* rhombohedral SrMg2Ta2O8 in R3m: DFT (r2SCAN) volume per atom 13.9 Å³/atom
* tetragonal Ti4O5 in I4/m, biaxially strained by +1% in the (100) plane: GFN1-xTB (tight binding) volume per atom 10.0 Å³/atom
* Pd5Ag in C2/m, -2% biaxial strain in the (001) plane: EAM (force field) volume per atom 14.7 Å³/atom
* orthorhombic Au4Ag3 in Immm: DFT-PBEsol volume per atom 16.8 Å³/atom
* CaInVF6 in P312, +1% uniaxial strain along [0001]: hybrid DFT (HSE06) volume per atom 18.5 Å³/atom
* cubic Rb2CoF6 in Fm-3m, -1.2% strain applied along the [001] axis: DFT-PBEsol (remark: doubtful) volume per atom 16.5 Å³/atom; vs measured: unstrained Rb2CoF6 (Fm-3m): volume = 16.82 Å³/atom (diffraction)
* cubic CaH2 in Fm-3m, biaxially strained by +0.5% in the (001) plane: r²SCAN0 volume per atom 13.4 Å³/atom; vs measured: unstrained CaH2 (Pnma): volume = 12.23 Å³/atom (293 K, diffraction)
* orthorhombic ordered InAs0.25Sb0.75 in Amm2: MACE-MPA-0 (machine-learned potential) volume per atom 34.5 Å³/atom
* fcc Ag: rMS-RPBEl volume per atom 17.3 Å³/atom; vs measured: volume = 17.06 Å³/atom (diffraction)
* W3Se4 in R-3: DFT (r2SCAN) volume per atom 22.1 Å³/atom
* orthorhombic MnFe8Pd2Ni in Pmm2: hybrid DFT (HSE06) (remark: doubtful: the cell isn't fully relaxed) volume per atom 13.4 Å³/atom
* rhombohedral C4Cl3CoO4Si in R3, at 4.5 GPa: MACE-MPA-0+D3(BJ) (machine-learned potential) volume per atom 14.9 Å³/atom
* sigma-Ta2Al in P42/mnm, +1.2% biaxial strain in the (001) plane: DFT-PBEsol volume per atom 17.0 Å³/atom
* tetragonal Cs2TeO4 in I4/mmm: DFT-PBEsol volume per atom 18.0 Å³/atom
* TiPt2S2Se4 in P-3m1, -1% biaxial strain in the (0001) plane: vdW-DF-cx volume per atom 20.6 Å³/atom
* tetragonal CdSn2Se3 in I4/mmm: MACE-MPA-0 (machine-learned potential) volume per atom 26.4 Å³/atom